{"formula": "dicalcium silicate", "sg": "C2/c, no. 15", "case": "(001) facet, film 8.9 angstroms in thickness", "xc": "r2SCAN+rVV10", "CBM depth below vacuum [eV]": 2.30}
{"formula": "FeSrN2", "sg": "P2_1/c, no. 14", "case": "(110) facet, film 8.8 angstroms in thickness", "xc": "N12", "calculated bandgap energy [eV]": 0.00}
{"formula": "Al4InBAs6", "sg": "P3m1, no. 156", "case": "Ge dopant on an As site (site 4 of 6), on 1 of 24 sublattice sites", "xc": "DFT-LDA", "remark": "doubtful: it includes the strain energy of another functional's geometry", "energy of substitution [eV]": 1.29}
{"formula": "Sr2ScO3F", "sg": "P4/nmm", "xc": "HSE06 hybrid DFT", "ΔHf [eV atom⁻¹]": -3.40}
{"formula": "Mo8VTiHf2", "sg": "P-4m2, no. 115", "xc": "DFT-LDA", "average DOS within approximately ±0.4 eV of the Fermi level [states/eV per atom]": 0.773}
{"formula": "InAg3Mg2", "sg": "Cmmm, no. 65", "case": "(010) facet, film 13.9 angstroms in thickness", "xc": "HSE06 hybrid DFT", "work function Φ [eV]": 4.21}
{"formula": "AuAgCs2Cl2Br4", "sg": "I4/mmm, no. 139", "case": "S dopant on a Cl site, on 1 of 8 sublattice sites", "xc": "HSE06 hybrid DFT", "total magnetic moment per cell [μB]": 1}
{"formula": "Ga2CuHf6", "sg": "P-62m, no. 189", "case": "neutral antisite Ga on the Hf sublattice (14-fold site), 27-site supercell, all Δμ = 0 relative to the elemental phases", "xc": "optB86b-vdW", "remark": "doubtful: it includes the strain energy of another functional's geometry", "E_form [eV]": -0.28}
{"formula": "AuNi4Sc", "sg": "F-43m, no. 216", "case": "neutral Sc vacancy, 24 atoms/cell", "xc": "GGA-PBEsol", "average DOS within approximately ±0.4 eV of the Fermi level [states/eV per atom]": 1.268}
{"formula": "Ir5Al6", "sg": "Immm", "case": "(001) surface, 12.7 Å film", "xc": "r2SCAN+rVV10", "work function Φ [eV]": 4.85}
{"formula": "InSc2YN4", "sg": "Imma, no. 74", "case": "(110) facet, film 4.6 angstroms in thickness", "xc": "GGA-PBEsol", "calculated minimum direct band gap [eV]": 1.119}
{"formula": "MoUC2", "sg": "Pnma, no. 62", "case": "(001) facet, film 11.0 angstroms in thickness", "xc": "HSE06 hybrid DFT", "average DOS within approximately ±0.2 eV of the Fermi level [states/eV per atom]": 0.409}
{"formula": "SnCaSr", "sg": "Pnma, no. 62", "xc": "PET-MAD-S 1.6 (machine-learned potential)", "average volume per atom [Å^3/atom]": 35.1, "experiment": "volume = 35.12 Å³/atom (diffraction)"}
{"formula": "TaLaBa2O6", "sg": "C2/m, no. 12", "case": "Rb dopant on a Ba site, dopant: Rb, 25%", "xc": "r2SCANh", "calculated widest DOS gap near the Fermi level EF [eV]": 3.857, "total magnetic moment per cell [μB]": 1, "largest local spin magnetic moment μ_spin [μB]": 0.585}
{"formula": "ruthenium diselenide", "sg": "Pa-3, no. 205", "case": "neutral Se vacancy, supercell size: 24 atoms, chemical potential limit: Se-rich", "xc": "LAK", "remark": "doubtful: it includes the strain energy of another functional's geometry", "E_form [eV]": 2.79}
{"formula": "Au4Ni5", "sg": "I4/mmm, no. 139", "xc": "MACE-MPA-0 (machine-learned potential)", "arithmetic mean of the Voigt and Reuss shear moduli [GPa]": 51.08, "E_VRH [GPa]": 137.8, "single-crystal elastic constant C11 [GPa]": 227.0, "single-crystal elastic constant C12 [GPa]": 95.47, "single-crystal elastic constant C13 [GPa]": 129.6, "single-crystal elastic constant C33 [GPa]": 201.0}
{"formula": "AlCoBe4", "sg": "F-43m, no. 216", "case": "neutral Co vacancy, 48-site supercell, all Δμ = 0 relative to the elemental phases", "xc": "r2SCAN+rVV10", "E_form [eV]": 4.12}
{"formula": "GaIn5Se4S2", "sg": "P3m1, no. 156", "case": "neutral In vacancy (site 3 of 5), 36 atoms/cell", "xc": "DFT-LDA", "calculated E_gap (HOMO-LUMO) [eV]": 0.000}
{"formula": "Fr2Se", "sg": "Fm-3m, no. 225", "case": "(110) facet, film 8.9 angstroms in thickness", "xc": "HSEsol", "calculated minimum direct band gap [eV]": 1.846}
{"formula": "Pt8LaBaB2", "sg": "P6/mmm, no. 191", "case": "neutral Pt vacancy (6-fold site), 36 atoms/cell", "xc": "GGA-PBEsol", "average DOS within approximately ±0.4 eV of the Fermi level [states/eV per atom]": 0.396}
{"formula": "NiAs-type scandium monotelluride", "sg": "P6_3/mmc, no. 194", "case": "Mg dopant on a Sc site, dopant: Mg, 25%", "xc": "GGA-PBEsol", "average DOS within approximately ±0.4 eV of the Fermi level [states/eV per atom]": 0.672}
{"formula": "MoHfSb4", "sg": "Cm, no. 8", "case": "Bi dopant on a Sb site (next to 3 Hf and 2 Mo), on 1 of 32 sublattice sites", "xc": "PBE0-1/3", "remark": "doubtful", "calculated widest DOS gap near the Fermi level EF [eV]": 1.104, "calculated E_gap (HOMO-LUMO) [eV]": 1.104}
{"formula": "beta-cobalt aluminide", "xc": "GGA-PBEsol", "calculated bandgap energy [eV]": 0.00, "experiment": "band gap = 0 eV (metallic, no gap)"}
{"formula": "AlZnNb4C2", "sg": "P-6m2, no. 187", "case": "P dopant on a C site, on 1 of 8 sublattice sites", "xc": "r2SCAN meta-GGA", "lattice parameter along the a axis [Å]": 3.170, "unit-cell parameter c [Å]": 13.74, "average distance from the impurity site to the 6 nearest atoms [Å]": 2.329, "change in cell volume per atom [%]": 2.438}